With r2SCAN meta-GGA, we obtain for a thin film exposing the (001) face of CaLaSi$_2$ (slab thickness of about 13 Å, surface indexed in the ordered cell) a vacuum work function of 3.68 eV. Calculations on a (100) slab of CaAu$_2$Zn$_5$ [Immm] (9.5 Å thick film) with vdW-DF3-opt2 yield a vacuum work function of 4.07 eV. With r2SCAN meta-GGA, we obtain for a (11$\bar{2}$0) slab of Zr$_2$S$_3$ [R$\bar{3}$] (12.3 Å thick film) a vacuum work function of 4.46 eV. With r2SCAN meta-GGA, we obtain for the (001) surface of RuRh4 [I4/m] (3.8 Å film) a vacuum work function of 5.13 eV. Calculations on a (100) slab of BaAg$_2$GaGe [P4/nmm] (6.8 Å thick film) with HSE06 hybrid DFT yield a vacuum work function of 3.25 eV. Calculations on a (110) slab of Sc$_3$PdNi$_2$ [P4/mmm] (9.0 Å thick film) with DFT (PBEsol) yield a vacuum work function of 3.57 eV. With r2SCAN+rVV10, we obtain for a two-dimensional (2D) nanosheet of PtSnNb$_2$S$_8$ [Pm] (1L) a vacuum work function of 5.96 eV. With AM05, we obtain for a thin film exposing the (100) face of Zr$_2$ZnAl (~11 Å slab cut parallel to {110} of the tetragonal parent structure, with In occupying the outermost Al sites) a vacuum work function of 3.37 eV. Calculations on a (001) slab of SrPdIn [Pnma] (8.5 Å thick film) with vdW-DF-cx yield a vacuum work function of 1.84 eV. Calculations on a (110) slab of Mg$_5$HfAg$_4$ [P4/mmm] (6.7 Å thick film) with r2SCAN meta-GGA yield a vacuum work function of 3.84 eV. With DFT-LDA, we obtain for a (111) film of Cu2P (about 12 Å thick, with Au for the outermost Cu) (remark: doubtful) a vacuum work function of 4.93 eV. With r2SCAN meta-GGA, we obtain for the (10-11) surface of Li2UN2 [P-3m1] (10.5 Å film) a vacuum work function of 2.55 eV. With HSE06 hybrid DFT, we obtain for a (110) slab of α-FeSi$_2$ (9.5 Å thick film) a vacuum work function of 4.91 eV. As measured, FeSi2 (Cmce) has a work function of 4.7 eV (film, ultraviolet photoelectron spectroscopy). With HISS, we obtain for the (11-20) surface of Hf4Sb2AsP [P-3m1] (7.6 Å film) a vacuum work function of 4.18 eV. Calculations on a (10$\bar{1}$0) slab of AgAl$_5$ [P$\bar{3}$m1] (12.4 Å thick film) with r2SCAN+SOC yield a vacuum work function of 4.33 eV. Calculations on a (100) film of CaPdAgSi2 (about 10 Å thick, with Cu for the outermost Ag) with DFT (PBEsol) yield a vacuum work function of 4.11 eV. Calculations on the (001) surface of CdO [Fm-3m] (16.5 Å film) with DFT-LDA (remark: doubtful) yield a vacuum work function of 5.19 eV. With DFT (PBEsol), we obtain for a (110) slab of Ti$_3$Co$_5$Al$_2$ [P4/mmm] (4.1 Å thick film) a vacuum work function of 4.48 eV. With MS-B86bl, we obtain for a (010) slab of Au$_4$Al [Cmmm] (4.9 Å thick film) (remark: doubtful) a vacuum work function of 4.69 eV. With DFT-LDA, we obtain for the (311) surface of YbAl3 [Pm-3m] (7.6 Å film) a vacuum work function of 3.69 eV. Calculations on N substituting for S in a sheet of GeS (11.1% N) with SCAN (remark: doubtful: a missing or small moment may come from starting with too little spin, or none) yield a vacuum work function of 6.08 eV. With HISS, we obtain for a (110) slab of LaY$_4$Au$_5$ [P4/mmm] (7.5 Å thick film) a vacuum work function of 3.23 eV. With HSE06 hybrid DFT, we obtain for a (101) slab of Nb$_5$Ir$_4$Rh [P4/mmm] (8.4 Å thick film) a vacuum work function of 4.08 eV. Calculations on a thin film exposing the (0001) face of Co (thickness ≈ 10 Å) with DFT (PBEsol) yield a vacuum work function of 5.12 eV. Calculations on Sc incorporated on the W sublattice (Sc$_{\mathrm{W}}$) in a sheet of WSe$_2$ (with 8.33% scandium) with DFT (PBEsol) yield a vacuum work function of 5.13 eV. With r2SCAN meta-GGA, we obtain for the (110) surface of Fe2Ir [C2/m] (10.5 Å film) a vacuum work function of 4.34 eV. With DFT (PBEsol), we obtain for the (001) surface of TaW3Mo8 [Immm] (4.7 Å film) a vacuum work function of 4.06 eV. With mBEEF, we obtain for a thin film exposing the (10$\bar{1}$0) face of TiTaAl (~8 Å thick, outermost Al replaced by In) a vacuum work function of 4.23 eV. Calculations on a (110) slab of TiAu$_2$Al [Fm$\bar{3}$m] (6.8 Å thick film) with DFT (PBEsol) yield a vacuum work function of 4.53 eV. With r2SCAN+rVV10, we obtain for a (110) slab of Ti$_2$MnIn [P4/mmm] (4.3 Å thick film) a vacuum work function of 4.48 eV. Calculations on a two-dimensional (2D) nanosheet of MnSnSe$_4$ [P2/m] (number of layers: 3) with TASK yield a vacuum work function of 5.86 eV. With DFT (PBEsol), we obtain for a (110) slab of Nb$_2$O$_3$ [C2/c] (8.8 Å thick film) a vacuum work function of 4.15 eV.